Calculated properties

Ga5Al3Se6S2 (P3m1), +1% biaxial strain in the (0001) plane
functional: PBE+D3(BJ)
unit cell dimension a: 3.755 Å
c-axis length: 31.67 Å
calculated density: 4.154 g/cm3
average nearest-neighbor distance: 2.446 Å
minimum first-shell distance around Al: 2.456 Å
largest Al–ligand distance in the first coordination shell: 2.561 Å

ζ-Fe2N-type W2C
functional: PET-OMat-S (machine-learned potential)
remark: without LO-TO splitting
highest Γ-point phonon frequency: 710 1/cm

Mg3MnO4 (Pm-3m), +1% biaxial strain parallel to (001)
functional: rigid-ion Morse (force field)
strain energy per atom: 1.794 meV/atom
direction-averaged in-plane stress σip (positive for tension): 2.839 GPa

ordered TaW0.5Mo1.5 (Amm2)
functional: r2SCAN
unit cell dimension a: 3.195 Å
b lattice parameter: 4.585 Å
c-axis length: 13.45 Å
calculated density: 14.04 g/cm3
average nearest-neighbor distance: 2.723 Å
minimum first-shell distance around Ta: 2.779 Å

Pd2Fe3 (R-3m)
functional: EAM (force field)
average volume per atom: 13 Å³/atom

ordered In0.25Ga0.5Al0.25Sb (Cm)
functional: MACE-MPA-0 (machine-learned potential)
formation energy from the elements: -0.1 eV atom⁻¹

CdZn3O4 (C2/m), on the lattice of MgZn3O4
functional: LDA
computed energy gap: 0.8 eV
expt.: CdZn3O4 (alloy, P63mc): band gap = 2.46 eV (film, near-band-edge luminescence)

Ag3Pt3Si2 (Pmmm)
functional: MACE-MPA-0 (machine-learned potential)
average volume per atom: 16 Å³/atom

ordered Mg0.375Cd0.625O (Pm), fixed Mg3Zn5O8 cell
functional: LDA
average nearest-neighbor distance: 1.982 Å
mean Cd-site bond distance (CN = 4): 2.141 Å

HfZrNbN3 (Imm2)
functional: PBE
average DOS within approximately ±0.2 eV of the Fermi level: 0.330 states/eV per atom

Nb3Ru2Al7 (Fmmm)
functional: PET-OMat-S (machine-learned potential)
bulk modulus B: 154 GPa

Pd3Fe (Pm-3m), fixed Ni3Fe cell
functional: PBE
total magnetic moment per atom: 0.9 μB per atom
expt.: unstrained Pd3Fe (phase not stated): saturation moment per atom = 1.09 μB (atomically ordered, extrapolated to 0 K and infinite field, magnetic induction)